Calculated properties

triclinic Ba4PI5 (P-1, #2), tellurium incorporated on the iodine sublattice (site 3 of 3), 1 in every 15 substituted / DFT-r2SCAN (remark: doubtful) / highest spin moment of any atom: 0.714 μB
tetragonal Mg2TiAu3(101) surface (P4/mmm, #123), film thickness 6.0 Å / DFT (LDA) / highest spin moment of any atom: 0.857 μB
MgLa2FeO6 (R-3) / DFT-HSE06 (remark: doubtful: the run may have ended in a false, metastable or unconverged electronic or spin state) / highest spin moment of any atom: 1.859 μB
tetragonal protactinium(IV) chloride(001) surface (I41/amd, #141), film thickness 9.4 Å / HISS / highest spin moment of any atom: 0.915 μB
Mn2CoAl (F-43m) / TASK (remark: doubtful: the moment doesn't fit the electron count, so bands are partly filled on this k-mesh) / highest spin moment of any atom: 3.782 μB
CrSbSe (P213), (001) surface, 9.4 Å film / DFT-PBEsol / highest spin moment of any atom: 2.943 μB
open-framework elemental silicon (Si24) (Cmcm, #63), substitutional tellurium (site 2 of 3), 1 in every 36 substituted / TPSSh / highest spin moment of any atom: 0.000 μB
monoclinic ordered Rb1.5K0.5AgSb (Pm, #6), tellurium incorporated on the antimony sublattice (site 2 of 2), 1 in every 8 substituted / TASK / highest spin moment of any atom: 0.066 μB
monoclinic V2OH2F2 (C2/c, #15) / vdW-DF2 / highest spin moment of any atom: 1.903 μB
monoclinic RaCuB2O5 (C2, #5), neutral copper interstitial, supercell size: 27 atoms / PBEsol+SOC / highest spin moment of any atom: 0.548 μB / maximum magnitude of the site-projected orbital moment: 0.040 μB
hexagonal Ni2Mo3O8 (P63mc, #186) / DFT-PBEsol / highest spin moment of any atom: 1.514 μB [experiment: ordered moment = 1.47 μB (hexagonal, polar honeycomb M2Mo3O8 type, single crystal, for Ni, 2 K, single-crystal neutron diffraction)]
ZnMn2SnO6 (R3) / DFT (LDA) / highest spin moment of any atom: 4.412 μB
orthorhombic AgCoCl3 (Cmc21, #36), 2D sheet, 2 layers thick / HSE06+D3 (remark: not the ground state) / highest spin moment of any atom: 2.661 μB
monoclinic CsHgFCl2 (P21/m, #11), oxygen incorporated on the fluorine sublattice, 1 in every 6 substituted / DFT-r2SCAN (remark: doubtful: two programs disagree under PBEsol) / highest spin moment of any atom: 0.845 μB
orthorhombic NiVO4 (Imma, #74) / DFT-r2SCAN / highest spin moment of any atom: 0.880 μB
scheelite-type SrMoO4 (I41/a), H substituting for O, 12.5% H / HISS (remark: doubtful: differences from other cells or methods may come from unequal k-meshes, smearings or other settings) / highest spin moment of any atom: 0.490 μB
SrVZnF6 (P312), (11-20) surface, 10.8 Å film / DFT-r2SCAN / highest spin moment of any atom: 2.424 μB
tetragonal CuAgMnSiS4 (I-4, #82) / SCAN / highest spin moment of any atom: 4.396 μB
triclinic Ca4In8O15N (P1, #1) / DFT (LDA) / highest spin moment of any atom: 0.436 μB
trigonal Li3CeBi2 (P-3m1, #164) / DFT-PBEsol / highest spin moment of any atom: 0.936 μB
KIrF6 (R-3m), (11-20) surface, 3.8 Å film / DFT-PBEsol / highest spin moment of any atom: 0.992 μB
tetragonal Ba3Hf2O7 (I4/mmm, #139), vanadium incorporated on the hafnium sublattice, 1 in every 4 substituted / MS-PBEl / highest spin moment of any atom: 0.988 μB
trigonal BaV2F6(11-20) surface (P-31m, #162), film thickness 8.3 Å / HISS (remark: not the ground state) / highest spin moment of any atom: 2.461 μB
Sc2RuCo (P4/mmm), (110) surface, 4.4 Å film / HISS (remark: doubtful: the cells may be in different spin or electronic states, so their differences needn't come from the stated change) / highest spin moment of any atom: 1.946 μB
rhombohedral FrCrSe2(11-20) surface (R3m, #160), film thickness 3.9 Å / DFT-r2SCAN / highest spin moment of any atom: 3.252 μB
rhombohedral Li2MnTeO6 (R3, #146) / DFT-r2SCAN / highest spin moment of any atom: 2.613 μB
trigonal potassium chromium disulfide (P-3m1, #164) / SCAN+rVV10 / highest spin moment of any atom: 3.015 μB [experiment: KCrS2 (R-3m): ordered moment = 3.04 μB (for Cr, powder neutron diffraction)]
Ni2FeTaO6 (R3) / DFT-PBEsol / highest spin moment of any atom: 3.696 μB
GdCrO4, (110) film, about 10 Å thick / HSEsol / highest spin moment of any atom: 6.864 μB
monoclinic Hf2VPtSe6Te2 (Pm, #6) / HSE06+D3(BJ) / highest spin moment of any atom: 1.923 μB
monoclinic Cd2Mn3O8 (C2/m, #12) / AK13 (remark: not the ground state) / highest spin moment of any atom: 3.011 μB
Rb3NiF7 (P4/mbm), S substituting for F (6-fold site), 1 in 28 / MS0 (remark: doubtful: differences from other cells or methods may come from unequal k-meshes, smearings or other settings) / highest spin moment of any atom: 0.831 μB